When KVF3 (P63/mmc) is calculated with r2SCAN, the net moment is 0.60 μB per atom.
When KRu₂As₂ (#139) is calculated with r2SCAN, the shear modulus is 23 GPa and the Young's modulus is 59 GPa.
We ran r²SCAN+U on LiMnVO₄F (#2) and found that its calculated band gap is 1.37 eV.
When NaRh₃O₄ (#223) is calculated with PBE, the net moment is 0.21 μB per atom.
We ran r²SCAN+rVV10 on HgAl₂PoTe₃ (#8) and found that its density is 6.11 g/cm³ and its cohesive energy is 2.95 eV/atom.
When Li₄MnO₃ (#44) is calculated with r2SCAN, the calculated band gap is 2.41 eV.
When NaNbTe2 (P63/mmc) (species: O2) is calculated with r2SCAN, the energy given off on taking up O2 is 7.79 eV per molecule and the mass that the first step takes up as O2 is 1.7 %.
We ran PBEsol+DMFT at 600 K on tetragonal spinel MgMn₂O₄ and found that its magnetic ions' share of the states at the poorer edge of the gap by DMFT, taken as 0 if there is no gap or a wide band sets it is 60 % and its mean lasting moment of the Mn atoms by DMFT is 3.9 μB.
We ran r²SCAN+rVV10 on kieserite-type MgSeO4·H2O (C2/c) and found that its density is 3.25 g/cm³, its energy above competing phases is -21 meV/atom and its cohesive energy is 4.07 eV/atom.
Experimentally, NaVO2 (C2/m) has an ordered moment of 0.98 μB (powder, for V). We ran r2SCAN on NaVO₂ (#194) and found that its largest atomic moment is 1.46 μB, its magnetisation is 0.00 T and its lead of parallel spins over the best other order is -51 meV per magnetic atom.
When RbTlSe₂ (#122) is calculated with r²SCAN+rVV10, the volume is 34.1 Å³ per atom.
When Ni11Fe4S16 (P-3m1) is calculated with r2SCAN, the net moment is 0.26 μB per atom.
We ran r2SCAN on RbMoF₄ (#127) and found that its density is 4.15 g/cm³ and its cohesive energy is 4.42 eV/atom.
When CoCrTe (#216) is calculated with r2SCAN, the volume is 17.3 Å³ per atom.
When Mg₂Mn₂CrO₈ (#12) is calculated with r²SCAN+U, the energy of formation is -2.25 eV per atom.
We ran r²SCAN+U on NiAuF6 (P-1) and found that its energy of formation is -1.51 eV per atom.